DFT results

r2SCAN meta-GGA predicts that scheelite-type calcium molybdate in I4_1/a has a total (electronic + ionic) dielectric constant of 10.9. In the lab, it shows a static permittivity of 10.79 (scheelite, tetragonal, ceramic, microwave dielectric measurement).
r2SCAN+rVV10 gives K3NaAu2P2 in Pm a total (electronic + ionic) dielectric constant of 13.8.